Calculated properties

At the LDA level, AuFe in #221 (remark: not the ground state) shows a total magnetic moment per atom of 1.46 μB per atom.
At the rVV10 level, C<sub>9</sub>H<sub>14</sub>Br<sub>6</sub>N<sub>2</sub>O<sub>4</sub> in #4 (on the lattice of C9H14Cl6N2O4) (remark: doubtful) shows a reciprocal of the direction-averaged inverse hole effective mass of 6.464 m0.
At the r2SCAN level, Gd<sub>2</sub>C in #166 shows a total magnetic moment per atom of 5.17 μB per atom. Measurements on it find a saturation moment per atom of 5.2 μB (anti-CdCl2-type layered rhombohedral, single crystal, 2 K, vibrating sample magnetometry).
At the LDA level, C<sub>7</sub>H<sub>3</sub>ClN<sub>2</sub>O<sub>2</sub> in #2 (at 3 GPa) (remark: doubtful) shows a CBM effective mass of 5.38 m0.
According to LDA, Pt<sub>2</sub>SnHfS<sub>8</sub> in #10 (-2% biaxial strain in the (001) plane) has a calculated band gap of 0.00 eV.
According to HSE06, Rh<sub>2</sub>CoFe<sub>5</sub> in #123 has an electronic density of states near the Fermi level (within about 0.4 eV) of 0.197 states/eV per atom, a spin polarisation in the vicinity of the Fermi level of -3.06 % and a maximum spin magnetic moment on a single atom of 3.369 Bohr magnetons.
At the SCAN level, Al<sub>5</sub>CuPtAg in #99 (on the lattice of CoPtCuAl5) shows an electronic density of states near the Fermi level (within about 0.2 eV) of 0.320 states/eV per atom.
According to PBEsol, HgSnPb<sub>3</sub>Se<sub>5</sub> in #160 has a ΔH<sub>f</sub> of -0.42 eV per atom.
At the evGW@r2SCAN level, Hf<sub>3</sub>SnPb<sub>2</sub>O<sub>9</sub> in #65 shows a calculated smallest valence-to-conduction band gap at the same k-point of 2.852 eV and a 50th-percentile optical transition energy of 6.645 eV.
At the MACE-MPA-0+D3(BJ) (machine-learned potential) level, ZnMgSiO<sub>4</sub> in #8 shows a Hill-averaged shear modulus G<sub>H</sub> of 62.60 GPa, an isotropic Young's modulus in the Voigt–Reuss–Hill (VRH) scheme of 167.2 GPa, a Poisson's ratio (Hill) of 0.335, an isotropic aggregate V<sub>P</sub> of 7.780 km/s, an isotropic aggregate V<sub>S</sub> of 3.875 km/s and a Debye temperature Θ<sub>D</sub> from the average sound velocity of 594.1 K.
At the SevenNet-l3i5 (machine-learned potential) level, In<sub>5</sub>Zn<sub>2</sub>Hf<sub>4</sub> in #10 shows a volume of 20.9 Å³ per atom.
At the SCAN+rVV10 level, BaSiN2 in I-42d shows a calculated smallest valence-to-conduction band gap at the same k-point of 2.875 eV. In experiments on BaSiN2 (Cmce), the optical gap is 4.1 eV (roughly, at an unstated temperature).